Simulation summary

According to PBEsol, beta-Si$_3$N$_4$ ((11$\bar{2}$0) plane strained biaxially by +1%) has a theoretical band-gap energy of 3.98 eV. Measurements on unstrained Si3N4 (amorphous) find a band gap of 5.0 eV (stoichiometric).
At the PBE level, wurtzite ZnSe [P6$_3$mc] shows a cell volume per atom of 23.5 Å³ per atom. Measurements on it find a volume of 22.39 Å³/atom (diffraction).